Computed values

compound	symmetry	case	method	remark	result	measured
Ce$_{3}$ZrO$_{8}$	P4/mmm	-	HSE06	-	computed smallest direct band-gap energy E$_{g}$,dir 3.59 eV	-
MnNi$_{2}$P$_{2}$	Fmmm	-	r2SCAN+rVV10	-	density 6.17 g cm⁻³; cohesive energy E$_{c}$ 4.54 eV atom⁻¹; electronic density of states at the Fermi level N(E$_{F}$) 0.339 per eV per atom	-
Pb$_{2}$FeOsO$_{6}$	I4/m	-	r2SCAN+U	-	magnetization M 0.0 μB/atom	-
CuHf2N3	Cmc21	-	HSE06	-	computed band gap E$_{g}$ 2.2 eV	-
RbLaTi$_{2}$O$_{6}$	Amm2	-	PBEsol	-	density 5.73 g cm⁻³	-
Al$_{3}$PS$_{3}$	Pc	-	r2SCAN+rVV10	-	computed band gap E$_{g}$ 2.4 eV	-
lanthanum borate	Pm$\bar{3}$m	-	r2SCAN	-	atomic volume 9 Å3/atom	LaBO3 (Pnma): volume 12.39 Å³/atom (296 K, diffraction)
tavorite-type vanadium fluorophosphate	-	-	r2SCAN+U	-	ΔH$_{f}$ -2.6 eV atom⁻¹	-
YMnIn	Imma	transition: Néel	PBE force theorem	-	Curie-Weiss temperature Θ$_{CW}$ from force-theorem exchange parameters -292 K	-
CaAlPO	P4/nmm	-	r2SCAN	the magnetic order is undecided	magnetization M 0.0 μB/atom	-
ZnMnO$_{3}$	R3c	-	r2SCAN	-	maximum local magnetic moment 2.47 μ_B; net magnetization 0.00 T; energy advantage of parallel spin alignment over the best alternative arrangement -5.5 meV per magnetic atom	-
K$_{2}$MgTiSe$_{4}$	Fddd	-	PBE	-	density 3.00 g cm⁻³; formation energy with respect to competing phases 12 meV/atom; cohesive energy E$_{c}$ 3.62 eV atom⁻¹	-
NaSbN$_{2}$	I$\bar{4}$2d	-	r2SCAN	-	atomic volume 15 Å3/atom	-
CeIr$_{2}$ZnSi	P4/nmm	-	PBE	-	ΔH$_{f}$ -0.8 eV atom⁻¹	-
RbCaFe$_{4}$P$_{4}$	P4/mmm	-	r2SCAN	-	magnetization M 0.0 μB/atom	-
LiFeSi2O6	P21	-	r2SCAN+U	-	ΔH$_{f}$ -2.6 eV atom⁻¹	-
rutile palladium(II) fluoride	P4$_{2}$/mnm	-	PBE	-	density 5.51 g cm⁻³; cohesive energy E$_{c}$ 3.12 eV atom⁻¹	density 5.8 g/cm³ (tetragonal); PdF2 (phase not stated): cohesive energy 3.46 eV per atom (heats of formation)
Y$_{3}$Ni$_{2}$CuAl$_{3}$	P$\bar{6}$2m	-	r2SCAN	-	shear modulus 42 GPa; elastic modulus (E) 110 GPa	-
Cs$_{2}$KEuF$_{6}$	Fm$\bar{3}$m	-	r2SCAN	-	ΔH$_{f}$ -3.4 eV atom⁻¹	-
SrRu$_{2}$O$_{6}$	P$\bar{3}$1m	-	r2SCAN	-	ΔH$_{f}$ -1.7 eV atom⁻¹	-
SrCO3	R3m	-	HSE06	-	atomic volume 13 Å3/atom	SrCO3 (Pnma): volume 12.95 Å³/atom (diffraction)
Sc$_{5}$NiSi$_{2}$	Ima2	-	r2SCAN	-	ΔH$_{f}$ -0.6 eV atom⁻¹	-
LiBa$_{2}$NCl$_{2}$	R3m	-	r2SCAN	-	ΔH$_{f}$ -1.7 eV atom⁻¹	-
LiEuF3	R-3c	-	r2SCAN	-	density 6.28 g cm⁻³; formation energy with respect to competing phases 27 meV/atom; cohesive energy E$_{c}$ 4.97 eV atom⁻¹	-
antimony pentafluoride	P$\bar{1}$	-	r2SCAN+D4	-	computed band gap E$_{g}$ 5.1 eV	-
thallium tin triiodide	R3c	-	HSE06	-	computed band gap E$_{g}$ 1.6 eV	-
Li3YI6	C2	-	HSE06	-	computed smallest direct band-gap energy E$_{g}$,dir 4.11 eV	-
CsNaPdBi$_{2}$	Cmcm	-	HSE06	-	computed smallest direct band-gap energy E$_{g}$,dir 0.97 eV	-
magnesium antimonide	P$\bar{3}$m1	-	r2SCAN+rVV10	-	density 4.06 g cm⁻³; cohesive energy E$_{c}$ 2.69 eV atom⁻¹	density 4.088 g/cm³ (α)
rubidium hexafluorozirconate	Fm$\bar{3}$m	-	r2SCAN	-	shear modulus 6 GPa; elastic modulus (E) 16 GPa	-
rubidium niobate	I4/mmm	-	r2SCAN	-	magnetization M 0.0 μB/atom	-
RbCu$_{4}$Br$_{5}$	F$\bar{4}$3m	-	r2SCAN	-	r2SCAN-calculated ε$_{inf}$ 4.03	-